Co5Ni (space group P2/m), (001) face, 6.0-Å-thick slab | DFT-PBEsol | magnetic moment per atom 1.54 μB/atom
Fe2CoNi (space group Cmcm), (001) face, 8.2-Å-thick slab | DFT (LDA) | magnetic moment per atom 1.96 μB/atom
PdNi (space group C2/m) | DFT (LDA) | magnetic moment per atom 0.51 μB/atom
CoSO (space group P3m1), sheet, layer number N = 1 | DFT (LDA) | magnetic moment per atom 0.00 μB/atom
B2 NiMn | DFT-r2SCAN | magnetic moment per atom 2.38 μB/atom
CuAu-type NiPt | DFT-r2SCAN | magnetic moment per atom 0.65 μB/atom [experiment: Ni0.5Pt0.5 (alloy, Fm-3m): saturation moment per atom 0.22 μB (average moment per atom)]
ZrFe6Ge6 (space group P6/mmm) | DFT (LDA) | magnetic moment per atom 0.54 μB/atom
Cr2Ti2HfZrN6 (space group C2) | DFT-PBEsol | magnetic moment per atom 0.36 μB/atom
MnPSe3 (space group R-3), sheet, 2 ML | RPBE (remark: not the ground state) | magnetic moment per atom 0.93 μB/atom
fct CoPt | DFT-r2SCAN | magnetic moment per atom 1.25 μB/atom [experiment: net moment 1.2 μB/atom]
L12 Fe3Pt (space group Pm-3m), (111) face, 8.5-Å-thick slab | LDA (VWN) | magnetic moment per atom 2.05 μB/atom
Ti2AlGaO6 (space group R3) | LAK | magnetic moment per atom 0.20 μB/atom